First-principles data

[PBEsol+SOC] PtGe in I-4m2: DOS near E_F (about ±0.2 eV) = 0.486 states/eV per atom
[PBE+U] Ba2FeIn2O6 in C2/m: volume = 16.6 A^3/atom
[revTPSS] Ta2O5 in No. 139 (remark: doubtful: it includes the strain energy of another functional's geometry): formation enthalpy = -2.60 eV atom⁻¹; vs lab value: Ta2O5 (β, orthorhombic): formation enthalpy -2047.3 kJ/mol
[rVV10] YPbAsI2 in P-6m2 (remark: without LO-TO splitting): maximum zone-center phonon frequency (no LO-TO splitting) = 254 cm-1
[DFT-PBEsol] ordered Sn0.25Ge0.375Si0.375 in No. 156, at 2 GPa: cell length a = 4.046 Å, cell parameter along the c axis = 13.36 Å, theoretical density = 4.729 g/cm³, mean nearest-neighbour distance = 2.455 Å, d_min(Si–first shell) = 2.391 Å, longest Si–X distance (X = first-shell neighbor) = 2.583 Å
[DFT-HSE06] Sn2Sb2Te5 in No. 1 (remark: doubtful: the step to a band edge, which was taken from another method's bands, may not hold here): calculated VBM–CBM gap = 0.00 eV
[DFT-PBE] SiC in No. 194: DOS near E_F (about ±0.2 eV) = 0.113 states/eV per atom
[PET-OMAD-S+D3(BJ) (machine-learned potential)] PbSnAs2 in No. 160: volume = 31.5 A^3/atom
[DFT-HSE06] CsRbZrCl6 in No. 216: calculated minimum direct band gap = 5.043 eV
[HSEsol] Ba2SrHf3O9 in No. 99, on the lattice of Ba2SrTi3O9: calculated minimum direct band gap = 5.263 eV
[DFT-PBE] Ga8P7Sb in Cm (remark: doubtful: the gap is so narrow that the bands may be inverted): electron effective mass = 0.14 m0
[PBEsol+D3(BJ)] InGaZnO4 in No. 160, +3.38% shear strain between [0001] and [1-100]: calculated VBM–CBM gap = 1.17 eV; vs lab value: unstrained InGaZnO4 (R-3m): band gap 3.27 eV (powder, optical gap)